Simulation summary

According to r2SCAN+rVV10, h-BN (space group P63/mmc) (-3% biaxial strain in the (0001) plane) has a mean electron mass of 0.54 m_e.
At the LDA level, AsGePZn (space group R3m, No. 160) (+2% biaxial strain in the (0001) plane) shows a density of states within about 0.2 eV of the Fermi level of 0.208 states/eV per atom, a mean Fermi velocity of 4.439 10⁵ m/s, an energy relative to the unstrained cell of 8.038 meV/atom and a mean in-plane stress, positive in tension of 2.987 GPa.
According to AM05, rock-salt ZrC (space group Fm-3m) has an elastic constant C44 of 156.6 GPa, a Poisson's ratio (Hill average) of 0.206, a longitudinal speed of sound in a polycrystal of 8.331 km/s, a transverse speed of sound in a polycrystal of 5.069 km/s and an elastic Debye temperature of 714.1 K. As measured, it has a C44 of 159.3 GPa (single crystal, 298 K, carbon-deficient, ZrC0.89 to ZrC0.94), a Poisson's ratio of 0.19 (298 K), a longitudinal speed of sound of 8.24 km/s (298 K) and a Debye temperature of 690 K (NaCl type, from elastic constants).
At the PBE level, AsLi2O6Ta (space group R-3, No. 148) shows a shear modulus (Hill average) of 112.4 GPa, a Young's modulus (Hill average) of 273.6 GPa, an elastic constant C11 of 297.6 GPa, an elastic constant C12 of 53.48 GPa and an elastic constant C13 of 115.7 GPa.
According to CHGNet 0.3.0 (machine-learned potential), C5MoTa4 (space group R-3m, No. 166) (+0.75% biaxial strain in the (10-10) plane) has an energy relative to the unstrained cell of 0.947 meV/atom and a mean in-plane stress, positive in tension of 1.726 GPa.
At the PBE level, zinc-blende ZnSe (space group F-43m, No. 216) (-0.5% biaxial strain in the (001) plane) shows a volume of 23.4 Å³/atom. Measurements on unstrained ZnSe (F-43m) find a volume of 22.76 Å³/atom (diffraction).
According to HSE06@PBE, ordered ZnS0.5Te0.5 (space group R3m, No. 160) (-0.8% biaxial strain in the (0001) plane) has a theoretical smallest direct gap of 1.116 eV.
According to PBE+D3(BJ), Al3As2Sb (space group I-4m2, No. 119) has a theoretical smallest direct gap of 1.193 eV.
At the non-SCC DFTB (tight binding) level, coesite (silicon(IV) oxide) shows a volume of 11.0 Å³/atom. In experiments on SiO2 (C2/c), the volume is 11.45 Å³/atom (diffraction).
At the PBE level, Br4Cd3F2 (space group I4/mmm, No. 139) (at 1.5 GPa) shows a theoretical smallest direct gap of 1.876 eV.
According to PBE+rVV10L, MnFeB8 (space group C2/m) has a density of states within about 0.2 eV of the Fermi level of 0.130 states/eV per atom, a spin polarisation near the Fermi level of -26.18 % and a largest spin moment on one atom of 0.533 μB.
According to SCAN, FH2In (space group P4/mmm, No. 123) has a density of states within about 0.2 eV of the Fermi level of 0.062 states/eV per atom.
According to PBEsol, titanium(III) phosphide (space group P63/mmc, No. 194) has a volume of 15.3 Å³/atom.
According to rigid-ion Morse (force field), GeO6Si2 (space group C222, No. 21) (-2% biaxial strain in the (001) plane) has a volume of 14.6 Å³/atom.
At the PBE level, TaZrN2 (space group P-6m2) shows a volume of 11.6 Å³/atom.
At the MACE-MPA-0 (machine-learned potential) level, La2NbSc (space group Pmm2, No. 25) (remark: doubtful: it relaxed to a cell whose proportions differ from the given one's by over 8%) shows an energy of formation of 0.34 eV/atom.
According to PBEsol, AsGa5N4 (space group R3m, No. 160) has a theoretical band gap of 0.00 eV.
At the r2SCAN level, a nanosheet of zirconium(IV) molybdate shows an electron affinity of 5.49 eV.
At the PBE level, Mg2ZnO3 (space group P-6m2) (+1% biaxial strain in the (0001) plane) shows a volume of 11.6 Å³/atom.
At the BLYP level, Hf3ZrO8 (space group Amm2) (on the lattice of Hf3TiO8) shows a theoretical band gap of 4.31 eV.
According to GFN1-xTB (tight binding), N4PbSi2 (space group Pm, No. 6) has a lowest optical phonon at the zone centre (negative if imaginary) of 54.46 cm⁻¹.
According to PBE, Al4F3N3 (space group C2, No. 5) (+2% biaxial strain in the (001) plane, other dimensions held) has a hole mass (harmonic mean over directions) of 2.141 m_e and a mean in-plane stress, positive in tension of 6.095 GPa.
At the PBE level, a sheet of Sn3S5Se (remark: doubtful) shows an electron affinity of 5.17 eV.
According to rev-vdW-DF2, C3Ge2 (space group R3m, No. 160) (on the lattice of Si2C3) (remark: doubtful: the k-mesh, or the interpolation on it, may be too coarse) has a density of states within about 0.2 eV of the Fermi level of 0.174 states/eV per atom.
At the PBE+D3 level, LiC (space group Immm) (+2.4% biaxial strain in the (001) plane) shows a theoretical band gap of 3.45 eV.
According to PBEsol, rock-salt zirconium monosulfide (space group Fm-3m, No. 225) has a bulk modulus of 150 GPa.
At the r2SCAN level, MoAg (space group P-6m2) shows a density of states within about 0.2 eV of the Fermi level of 0.690 states/eV per atom and a mean Fermi velocity of 6.314 10⁵ m/s.
At the HSE06@PBE level, hexagonal GaInO3 (space group P63/mmc, No. 194) (+2% biaxial strain in the (0001) plane, other dimensions held) shows a theoretical smallest direct gap of 3.019 eV. Measurements on unstrained GaInO3 (β-Ga2O3 type, C2/m) find a band gap of 3.3 eV (approximate).
At the PBEsol level, AgCu2Sn (space group Pmm2, No. 25) (-2.25% uniaxial strain along [001], other dimensions held) shows a mean distance to the nearest neighbour of 2.703 Å, a shortest distance from Ag to its first shell of neighbours of 2.678 Å and a longest distance from Ag to its first shell of neighbours of 2.942 Å.
At the HSE06@PBE level, C6Si5Sn (space group Cm, No. 8) (-1% biaxial strain in the (001) plane) shows a theoretical band gap of 2.24 eV.
According to rev-vdW-DF2, ordered LiTa0.5Nb0.5O3 (space group R3, No. 146) (at 10 GPa) (remark: doubtful) has a mean electron mass of 3.40 m_e.
According to PBE, Ba2O9PbZr3 (space group P4/mmm, No. 123) (remark: doubtful) has a volume of 14.9 Å³/atom.